[GGA-PBEsol] FePt₅ (P3̄m1, no. 164): calculated electronic band gap = 0.00 eV
[PBE0@PBE] Tl₂TeCl₆ (Fm3̄m, no. 225), +1% strain applied along the [001] axis: calculated electronic band gap = 3.67 eV
[LDA] V₄WCN₄ (P3m1, no. 156): calculated electronic band gap = 0.00 eV
[HSE06@PBE] Ga₇YP₈ (P3m1, no. 156): calculated electronic band gap = 1.65 eV
[PBE+D3(BJ)-ATM] WC-type NbN (P6̄m2, no. 187): calculated electronic band gap = 0.00 eV; vs expt.: NbN (Fm-3m): band gap = 0 eV (a metal, no gap)
[LDA] ordered Zr₀.₅Ti₀.₅O₂ (I4̄m2, no. 119), +2.4% strain applied along the [110] axis: calculated electronic band gap = 2.13 eV; vs expt.: unstrained Zr0.5Ti0.5O2 (alloy, Pbcn): band gap = 3.65 eV (diffuse reflectance at room temperature)
[GGA-PBE] NbZr5N6 (C2/m): calculated electronic band gap = 0.00 eV
[GGA-PBE] LiCdF₃ (Pm3̄m, no. 221): calculated electronic band gap = 2.49 eV
[GW (G0W0 from LDA)] CdI2-type MgI₂: calculated electronic band gap = 5.10 eV
[r²SCAN] ZrPdCo₂Si₄ (Pm, no. 6), at a pressure of 8 GPa: calculated electronic band gap = 0.00 eV
[r²SCAN] La₇Ni₃ (P6₃mc, no. 186), +1% (101̄0) biaxial strain: calculated electronic band gap = 0.00 eV; vs expt.: unstrained La7Ni3 (hexagonal, P63mc): band gap = 0 eV (a metal, no gap)
[LDA] honeycomb Na₂IrO₃, -4.5% (001) biaxial strain: calculated electronic band gap = 0.00 eV; vs expt.: unstrained Na2IrO3 (monoclinic layered honeycomb, C2/m): band gap = 0.34 eV (single crystal, 130 K, angle-integrated photoemission with in-situ potassium deposition)